Simulation summary

tetragonal Ba$_2$TiZrO$_6$ in P4/mmm, tetragonal, at 4.5 GPa | PBEsol | theoretical band gap: 1.85 eV [measured: Ba2TiZrO6 (alloy, Pm-3m) at ambient pressure: band gap = 3.3 eV (diffuse reflectance)]